r²SCAN0 gives AgI$_3$ (R$\bar{3}$m) a calculated smallest direct gap of 1.869 eV.
DFT (PBEsol) predicts that CdGa$_4$Bi$_4$Te (R3m) (+3% biaxial strain in the (11-20) plane) (remark: without LO-TO splitting) has a highest Γ-point phonon frequency of 175 cm^-1.
r²SCAN+D3(BJ)-ATM predicts that Ba4N2HI (R-3m) (remark: without LO-TO splitting) has a highest Γ-point phonon frequency of 731 cm^-1.
SevenNet-0 (machine-learned potential) predicts that Heusler MnRh$_2$Ge (remark: without LO-TO splitting) has a highest Γ-point phonon frequency of 215 cm^-1.
DFT (r2SCAN) gives ordered Mo$_{0.375}$W$_{0.625}$ (C2) a V/N of 15.8 Å³ per atom.
DFT (LDA) predicts that Ga$_4$N$_3$P (Cm) has a V/N of 13.1 Å³ per atom.
DFT (PBEsol) gives VWTaRu (F$\bar{4}$3m) a density of states within about 0.2 eV of the Fermi energy of 0.789 states/eV per atom, an arithmetic mean of the Voigt and Reuss shear moduli of 111.8 GPa, an E$_{Hill}$ of 294.4 GPa, an elastic modulus C$_{11}$ of 440.7 GPa, an elastic modulus C$_{12}$ of 179.6 GPa and an elastic modulus C$_{44}$ of 100.9 GPa.
hybrid DFT (HSE06) predicts that Ga$_2$AlSb$_3$ (P3m1) has a V/N of 29.1 Å³ per atom.
CAM-B3LYP gives Sr$_3$Ag$_2$Mg$_2$P$_4$ (P$\bar{3}$m1) (+2% biaxial strain in the (10-10) plane) a V/N of 24.3 Å³ per atom.
DFT (LDA) predicts that NiGeO$_3$ (R3c) (remark: not the ground state; doubtful: it includes the strain energy of another functional's geometry) has a formation energy from the elements of -1.51 eV per atom.
hybrid DFT (HSE06) gives Ge3Si3C2 (Pmm2) (at 6 GPa) a lowest zone-center optical phonon frequency (negative if imaginary) of 85.51 cm^-1.
DFT (r2SCAN) gives Sr2La2Ag2SeS5 (Cm) a ρ$_{calc}$ of 4.894 g/cm³, a mean nearest-neighbor separation of 2.799 angstrom, a unit cell dimension a of 18.09 angstrom, a length of lattice vector b of 4.128 angstrom, a cell length c of 8.513 angstrom and a conventional-cell β of 104.2 degrees.
hybrid DFT (HSE06) gives Rb2KBr3 (P-3m1) a formation energy from the elements of -1.93 eV per atom.
HSEsol predicts that HfCl$_2$IBr (Pc) has a calculated energy gap of 3.74 eV.
PET-MAD-S 1.6 (machine-learned potential) predicts that B$_4$NP$_2$As (Pm) has a formation energy from the elements of -0.21 eV per atom.
SevenNet-0 (machine-learned potential) predicts that Sr$_2$MnO$_3$ (Immm) (+1% uniaxial strain along [010], other dimensions held) has a lowest zone-center optical phonon frequency (negative if imaginary) of 68.40 cm^-1.
HISS+SOC predicts that PtZnAgSb (F$\bar{4}$3m) has a V/N of 17.8 Å³ per atom.
DFT (PBEsol) gives MoAl5 (Amm2) a lowest zone-center optical phonon frequency (negative if imaginary) of 129.3 cm^-1.
DFT (LDA) predicts that K$_2$CdSnS$_4$ (I$\bar{4}$2m) (+1% biaxial strain in the (110) plane) has a calculated smallest direct gap of 2.152 eV.
hybrid DFT (HSE06) gives Hf2RuCu (Fm-3m) a V/N of 17.0 Å³ per atom.
DFT (PBEsol) predicts that In$_3$GaAl$_2$Sb$_6$ (P$\bar{4}$m2) (remark: doubtful: the gap is so narrow that the bands may be inverted) has a conduction-band effective mass of 0.02 m_e.
MS1 gives Ti2CSi (Pmn21) a density of states within about 0.2 eV of the Fermi energy of 0.348 states/eV per atom.
DFT (r2SCAN) gives BaCaBiF (P4/nmm) a formation energy from the elements of -2.22 eV per atom.
hybrid DFT (HSE06) gives ordered Mg$_{0.25}$Cd$_{0.75}$Se (R3m) (on the lattice of MgCd3S4) a calculated energy gap of 2.15 eV.
DFT (r2SCAN) gives ZrTi2Pt3Si3 (P3m1) a calculated smallest direct gap of 1.635 eV.
MACE-MPA-0 (machine-learned potential) predicts that NiAs-type CrS (P6$_3$/mmc) (on the lattice of NbS) has a lowest zone-center optical phonon frequency (negative if imaginary) of -80.41 cm^-1.
HISS predicts that Ag$_2$CO$_3$ (P2$_1$/m) (+1.5% shear strain between [001] and [010]) has a lowest zone-center optical phonon frequency (negative if imaginary) of 20.03 cm^-1.
PET-OMAD-S (machine-learned potential) gives SnMgSSe (P$\bar{4}$m2) a formation energy from the elements of -0.67 eV per atom.
DFT (r2SCAN) predicts that AuGeAs$_2$ (C2/m) (+1% biaxial strain in the (100) plane) has a V/N of 20.5 Å³ per atom.
hybrid DFT (HSE06) gives Bi$_4$O$_7$ (P$\bar{1}$) (+1% biaxial strain in the (001) plane) a calculated smallest direct gap of 2.384 eV. As measured, unstrained Bi4O7 (P-1) has a band gap of 1.89 eV (optical gap quoted from earlier work).
rev-vdW-DF2 predicts that Ba$_2$PdAuP$_2$ (P$\bar{6}$m2) has an elastic modulus C$_{44}$ of 32.57 GPa, a polycrystalline Poisson's ratio ν (Hill average) of 0.272, a polycrystalline P-wave velocity of 4.033 km s⁻¹, an isotropic aggregate V$_S$ of 2.259 km s⁻¹ and a θ$_D$ from elastic constants of 254.7 K.
HISS predicts that ordered La$_2$Ti$_2$Si$_{0.5}$Ge$_{0.5}$O$_9$ (Cm) (remark: doubtful: the cell and its end members may not have kept one structure) has a mixing energy relative to La$_2$Ti$_2$SiO$_9$ and La$_2$Ti$_2$GeO$_9$ in the C2/m structure of -0.803 meV/atom.